Simulation summary

[r2SCAN] tetragonal Mg2 N4 Si1 Sn1 in I-42m: αa (300 K) = 3.7 10⁻⁶/K, linear thermal expansion coefficient αb at room temperature = 3.7 10⁻⁶/K, linear thermal expansion coefficient along the c axis at room temperature = 4.7 10⁻⁶/K
[r2SCAN+rVV10] rhombohedral Cd1 Se1 in R3m: αa (300 K) = 2.9 10⁻⁶/K, linear thermal expansion coefficient αb at room temperature = 2.9 10⁻⁶/K, linear thermal expansion coefficient along the c axis at room temperature = 2.2 10⁻⁶/K [expt.: Cd1 Se1 (P63mc): linear thermal expansion coefficient 2.76 10⁻⁶/K (along c, 300 K, handbook value); Cd1 Se1 (wurtzite, P63mc): linear thermal expansion coefficient 3.7 10⁻⁶/K (in the basal plane, 300 K)]
[r2SCAN] scheelite-type SrWO4: αa (300 K) = 8.8 10⁻⁶/K, linear thermal expansion coefficient αb at room temperature = 8.8 10⁻⁶/K, linear thermal expansion coefficient along the c axis at room temperature = 17.8 10⁻⁶/K [expt.: linear thermal expansion coefficient 5.86 10⁻⁶/K (in the basal plane, 303 K, quoted from Deshpande and Suryanarayana), linear thermal expansion coefficient 27.3 10⁻⁶/K (scheelite, single crystal, along c)]
[r2SCAN] L10 FePt in P4/mmm: αa (300 K) = 17.6 10⁻⁶/K, linear thermal expansion coefficient αb at room temperature = 17.6 10⁻⁶/K, linear thermal expansion coefficient along the c axis at room temperature = -0.5 10⁻⁶/K
[r2SCAN] α-Mg2GeO4: αa (300 K) = 12.8 10⁻⁶/K, linear thermal expansion coefficient αb at room temperature = 9.8 10⁻⁶/K, linear thermal expansion coefficient along the c axis at room temperature = 6.6 10⁻⁶/K
[r2SCAN] tetragonal Au2 Ba1 O4 in I41/a: αa (300 K) = 10.4 10⁻⁶/K, linear thermal expansion coefficient αb at room temperature = 10.4 10⁻⁶/K, linear thermal expansion coefficient along the c axis at room temperature = 3.0 10⁻⁶/K
[r2SCAN] HfZrO4 in P-1: αa (300 K) = 5.6 10⁻⁶/K, linear thermal expansion coefficient αb at room temperature = 1.7 10⁻⁶/K, linear thermal expansion coefficient along the c axis at room temperature = 9.7 10⁻⁶/K
[r2SCAN] orthorhombic C2 Ho1 Ni1 in Amm2: αa (300 K) = 11.0 10⁻⁶/K, linear thermal expansion coefficient αb at room temperature = 2.7 10⁻⁶/K, linear thermal expansion coefficient along the c axis at room temperature = 9.6 10⁻⁶/K
[r2SCAN] rhombohedral O6 Sc1 Y3 in R-3: αa (300 K) = 7.2 10⁻⁶/K, linear thermal expansion coefficient αb at room temperature = 7.2 10⁻⁶/K, linear thermal expansion coefficient along the c axis at room temperature = 5.1 10⁻⁶/K
[r2SCAN] hexagonal P1 Pt1 Y1 in P-6m2: αa (300 K) = 7.7 10⁻⁶/K, linear thermal expansion coefficient αb at room temperature = 7.7 10⁻⁶/K, linear thermal expansion coefficient along the c axis at room temperature = 12.0 10⁻⁶/K
[r2SCAN+U] SrCo6O11 in P63/mmc: αa (300 K) = 5.0 10⁻⁶/K, linear thermal expansion coefficient αb at room temperature = 5.0 10⁻⁶/K, linear thermal expansion coefficient along the c axis at room temperature = 13.0 10⁻⁶/K
[r2SCAN] B33 HfPt in Cmcm: αa (300 K) = 14.0 10⁻⁶/K, linear thermal expansion coefficient αb at room temperature = 1.1 10⁻⁶/K, linear thermal expansion coefficient along the c axis at room temperature = 8.6 10⁻⁶/K
[r2SCAN+rVV10] rhombohedral Sb3 Sc1 Te6 in R-3m: αa (300 K) = 12.4 10⁻⁶/K, linear thermal expansion coefficient αb at room temperature = 12.4 10⁻⁶/K, linear thermal expansion coefficient along the c axis at room temperature = 17.1 10⁻⁶/K
[r2SCAN] orthorhombic ordered Ba0.25Sr0.75O in Cmmm: αa (300 K) = 12.0 10⁻⁶/K, linear thermal expansion coefficient αb at room temperature = 14.1 10⁻⁶/K, linear thermal expansion coefficient along the c axis at room temperature = 14.2 10⁻⁶/K
[r2SCAN] chalcopyrite CuBSe2: αa (300 K) = 13.8 10⁻⁶/K, linear thermal expansion coefficient αb at room temperature = 13.8 10⁻⁶/K, linear thermal expansion coefficient along the c axis at room temperature = 0.9 10⁻⁶/K
[r2SCAN] tetragonal Mg2 Pt1 in I4/mcm: αa (300 K) = 13.5 10⁻⁶/K, linear thermal expansion coefficient αb at room temperature = 13.5 10⁻⁶/K, linear thermal expansion coefficient along the c axis at room temperature = 9.2 10⁻⁶/K